{"formula": "Pb4Cu4TeSSe4", "sg": "P-1", "case": "(100) in-plane biaxial strain of -1.2%", "xc": "PBEsol", "strain energy [meV atom⁻¹]": 1.017, "mean in-plane normal stress in the tension-positive convention [GPa]": -0.573}
{"formula": "Ti2InAl", "sg": "P4/mmm", "case": "+1.6% equibiaxial strain in (100), other strain components zero", "xc": "HSE06", "calculated electronic band gap [eV]": 0.0}
{"formula": "BaMn2Ge2", "sg": "I4/mmm", "case": "no spin", "xc": "vdW-DF2", "near-Fermi-level density of states (DOS, window half-width ≈ 0.4 eV) [states/eV per atom]": 1.711, "energy relative to the FM-initialized state [meV per Mn atom]": 467.4}
{"formula": "Zn3S2Te", "sg": "P6_3mc", "xc": "HSE06", "crystal density [g cm⁻³]": 4.703, "average nearest-neighbor distance ⟨d_NN⟩ [Å]": 2.396, "a [Å]": 4.005, "c-axis length [Å]": 19.72, "mean bond length between the Zn site and its 4 nearest neighbours [Å]": 2.462}
{"formula": "Be2CuAlTe4", "sg": "I-42m", "xc": "r2SCAN", "formation enthalpy [eV per atom]": -0.4}
{"formula": "K2N2Cl", "sg": "C2/m", "xc": "PET-OMAD-S (machine-learned potential)", "average volume per atom [Å3/atom]": 23}
{"formula": "cubic antiperovskite Ca3GeO", "case": "under an applied pressure of 3 GPa", "xc": "HSE06", "calculated electronic band gap [eV]": 0.5, "experiment": "Ca3GeO (Imma) at ambient pressure: band gap 0.8 eV (powder, diffuse reflectance)"}
{"formula": "ZnIn2SnN4", "sg": "Pm", "xc": "HISS", "average electron effective mass [mₑ]": 0.14}
{"formula": "Rb2PbS2", "sg": "Ibam", "xc": "r2SCAN", "average electron effective mass [mₑ]": 1.06}
{"formula": "C5H14ClN3", "sg": "P21/c", "case": "at 8 GPa", "xc": "DSH", "calculated electronic band gap [eV]": 7.6}
{"formula": "SnGeBi4Se8", "case": "isolated sheet", "xc": "mTASK", "remark": "doubtful", "EA [eV]": 5.2}
{"formula": "FeP4", "sg": "C2221", "xc": "MACE-MPA-0 (machine-learned potential)", "formation enthalpy [eV per atom]": -0.4}
{"formula": "Zr3Co2Cu", "sg": "P4/mmm", "xc": "r2SCAN", "formation enthalpy [eV per atom]": -0.2}
{"formula": "CdAg3", "sg": "P63/mmc", "case": "on the lattice of PdAg3", "xc": "r2SCAN", "average nearest-neighbor distance ⟨d_NN⟩ [Å]": 2.851, "mean bond length between the Cd site and its 12 nearest neighbours [Å]": 2.870}
{"formula": "Hf3Cr2C2N3", "sg": "R3m", "case": "using the Ti3Cr2C2N3 cell parameters", "xc": "PBEsol+DMFT", "calculated electronic band gap [eV]": 0.0}
{"formula": "Ta6WMo", "sg": "Cmmm", "xc": "EAM (force field)", "average volume per atom [Å3/atom]": 17}
{"formula": "CoPt6In", "sg": "P4/mmm", "xc": "PBEsol", "remark": "not the ground state; without LO-TO splitting", "highest Γ-point phonon frequency [1/cm]": 199}
{"formula": "VNO5", "sg": "P4/nmm", "xc": "r2SCAN+D3(BJ)", "hole effective mass (harmonic mean over directions) [mₑ]": 1.979, "median ħω of optical transitions [eV]": 5.465}
{"formula": "WRe2S2Se2Te2", "sg": "P3m1", "xc": "r2SCAN+rVV10", "formation enthalpy [eV per atom]": -0.2}
{"formula": "Nb5Pb", "sg": "Cmmm", "case": "+1.2% shear strain between [001] and [100]", "xc": "r2SCAN", "near-Fermi-level density of states (DOS, window half-width ≈ 0.2 eV) [states/eV per atom]": 0.793, "strain energy [meV atom⁻¹]": 0.623, "tangential stress [GPa]": 0.881}
{"formula": "Ge2H12B2N2", "sg": "P2_1/c", "case": "under an applied pressure of 1 GPa", "xc": "LAK", "average electron effective mass [mₑ]": 0.63}
{"formula": "Cs2PbCl4", "sg": "C2/m", "xc": "WC", "remark": "doubtful", "average electron effective mass [mₑ]": 0.79}
{"formula": "MnAu5Al", "sg": "P4/mmm", "xc": "PBEsol+DMFT", "maximum dynamically screened moment of a d shell in the paramagnetic state [μB]": 3.895, "maximum equal-time d-shell moment [μB]": 3.964}
{"formula": "K2NiH4", "sg": "I4/mmm", "case": "+0.75% [001]/[100] shear strain", "xc": "PBEsol", "calculated minimum direct band gap [eV]": 1.433}
{"formula": "UAs2", "sg": "Pnma", "case": "+2.4% biaxial strain in the (100) plane", "xc": "PBEsol", "average volume per atom [Å3/atom]": 21, "experiment": "unstrained UAs2 (P4/nmm): volume 21.15 Å³/atom (diffraction)"}
{"formula": "infinite-layer SrCuO2", "sg": "P4/mmm", "case": "-0.75% uniaxial strain along [001]", "xc": "rMS-RPBEl", "near-Fermi-level density of states (DOS, window half-width ≈ 0.2 eV) [states/eV per atom]": 0.179, "Fermi-surface average of v_F [10⁵ m/s]": 6.826, "strain energy [meV atom⁻¹]": 0.485, "uniaxial stress (+ tensile, − compressive) [GPa]": -1.244}
{"formula": "RbF5", "sg": "I4_1/amd", "case": "using the KF5 cell parameters", "xc": "PBEsol", "average electron effective mass [mₑ]": 0.42}
{"formula": "Pt4Ni5", "sg": "C2/m", "case": "nonmagnetic calculation", "xc": "r2SCAN", "near-Fermi-level density of states (DOS, window half-width ≈ 0.4 eV) [states/eV per atom]": 1.803}
{"formula": "SrMg4Ag5", "sg": "P4/mmm", "xc": "r2SCAN", "lowest Γ-point phonon frequency excluding acoustic modes (imaginary reported as negative) [1/cm]": 44.13}
{"formula": "Ca2MnO3", "sg": "Immm", "xc": "WC", "net magnetization [μB per atom]": 0.0}
{"formula": "Ca2Ag2ZrSe4S", "sg": "Cm", "xc": "SevenNet-0 (machine-learned potential)", "compression modulus [GPa]": 49}
{"formula": "Pt2Al3", "sg": "P6_3/mmc", "xc": "PET-OMat-S (machine-learned potential)", "average volume per atom [Å3/atom]": 17}